Calculated properties

an optimally tuned hybrid with spin-orbit coupling run on CaAl2Te4 (I422) finished: computed band gap = 2.25 eV
r2SCAN+rVV10 run on CH4O3Se (P-1) finished: density = 2.45 g/cm^3, E_hull (compound itself excluded from the hull) = 366 meV atom⁻¹, energy of cohesion = 3.72 eV/atom
PBE run on Hg6Si2O7 (C2/m) finished: net magnetic moment μ = 0.00 μB per atom
r2SCAN run on Ho3Cu4Sn4 (C2/m) finished: ε_d of occupied Cu states = -3.24 eV
HSE06 run on CdFeO3 (R-3) finished: highest magnetic moment on any atom = 3.88 μB, magnetisation μ_0M = 0.00 T
r2SCAN+U run on Li2ZnSiO4 (I-42m), no spin finished: computed band gap = 4.39 eV
r2SCAN+rVV10 run on Li3PdSi (P213) finished: E_form = -0.48 eV/atom
r2SCAN run on Rh5Cu2Ga3 (R-3m) finished: V/N = 13.2 A^3/atom
r2SCAN run on LiAgFeF6 (C2/c) finished: E_form = -2.31 eV/atom
r2SCAN+rVV10 run on CsYMnS3 (Cmcm) finished: E_form = -1.84 eV/atom
HSE06 run on InAlAs2 (R3m) finished: computed band gap = 1.32 eV
r2SCAN run on ScPtCd (Cmcm) finished: net magnetic moment μ = 0.00 μB per atom
r2SCAN+rVV10 run on Pb2SiO4 (C2) finished: computed minimum direct band gap = 3.35 eV
PBE run on Cs2NaBiCl6 (Fm-3m) finished: V/N = 33.8 A^3/atom [lab value: volume 31.87 Å³/atom (298 K, diffraction)]
r2SCAN run on BiAsO4 (I41/a) finished: density = 7.60 g/cm^3, E_hull (compound itself excluded from the hull) = -136 meV atom⁻¹, energy of cohesion = 4.18 eV/atom [lab value: density 7.64 g/cm³ (tetrarooseveltite, scheelite type, from X-ray cell)]
r2SCAN run on Nb3Si (Cmcm) finished: density = 7.43 g/cm^3, E_hull (compound itself excluded from the hull) = 46 meV atom⁻¹, energy of cohesion = 6.44 eV/atom, DOS at the Fermi level = 0.50 per eV per atom [lab value: Nb3Si (Ni3P type): density 7.3 g/cm³]